How well do first-principles methods describe (C4H4N2)(C4H4O4) (P-1)?

Volume
- calculated, r2SCAN+rVV10: 9.16 Å³/atom
- lab: 9.76 Å³/atom (120 K, diffraction)